{"formula": "CdO2Sn", "sg": "P4/nmm, tetragonal", "xc": "HSEsol", "calculated bandgap [eV]": 1.64}
{"formula": "WAl12", "sg": "Im-3", "xc": "MACE-MPA-0 (machine-learned potential)", "formation energy from the elements [eV/atom]": -0.08}
{"formula": "B1 PbSe", "case": "+1% biaxial strain in the (111) plane", "xc": "PET-OMAD-S (machine-learned potential)", "remark": "without LO-TO splitting", "highest-frequency Γ mode without LO–TO splitting [cm⁻¹]": 52, "experiment": "unstrained PbSe (NaCl type, Fm-3m): zone-centre TO phonon 44 cm⁻¹ (77 K)"}
{"formula": "GeSi3", "sg": "P2/m", "xc": "PET-OMAD-S (machine-learned potential)", "remark": "without LO-TO splitting", "highest-frequency Γ mode without LO–TO splitting [cm⁻¹]": 488, "experiment": "Si0.75Ge0.25 (diamond-type random alloy, Fd-3m): highest zone-centre phonon 502 cm⁻¹ (film, 300 K, Raman scattering)"}
{"formula": "NaNbO3", "sg": "Amm2, orthorhombic", "xc": "SevenNet-l3i5 (machine-learned potential)", "remark": "without LO-TO splitting", "highest-frequency Γ mode without LO–TO splitting [cm⁻¹]": 630}
{"formula": "B4Co2Mo", "sg": "Immm, orthorhombic", "case": "-1% uniaxial strain along [001]", "xc": "PBE", "N(E) within ~0.2 eV of E_F [states/eV per atom]": 0.273, "E_strain [meV/atom]": 1.394, "applied uniaxial stress (σ > 0 for tension) [GPa]": -5.395}
{"formula": "Hf3N5Nb2", "sg": "R-3m, rhombohedral", "case": "at 12 GPa", "xc": "LDA", "V/N [Å^3/atom]": 10.5}
{"formula": "GeSb2Se2Te2", "sg": "I-4m2, tetragonal", "case": "at 1 GPa", "xc": "MACE-MPA-0 (machine-learned potential)", "V/N [Å^3/atom]": 28.2}
{"formula": "As2CaHg2", "sg": "I4/mmm, tetragonal", "xc": "LDA", "N(E) within ~0.2 eV of E_F [states/eV per atom]": 0.403}
{"formula": "ordered SnS0.5Se0.5", "sg": "P4/mmm, tetragonal", "xc": "r²SCAN", "lowest optical phonon frequency at Γ (imaginary shown as negative) [cm⁻¹]": -119.5}
{"formula": "C5TaW4", "sg": "P-6m2, hexagonal", "case": "+3% biaxial strain in the (0001) plane", "xc": "PBEsol", "cell parameter a [Å]": 3.009, "unit-cell edge length c [Å]": 14.05, "D_calc [g cm⁻³]": 14.71, "average nearest-neighbor distance [Å]": 2.221, "shortest bond length from W to its first coordination sphere [Å]": 2.201, "first-shell W bond distance (max.) [Å]": 2.238}
{"formula": "C3Ge3Pb2Si4", "sg": "P3m1, trigonal", "xc": "PET-OMAD-S (machine-learned potential)", "formation energy from the elements [eV/atom]": 0.61}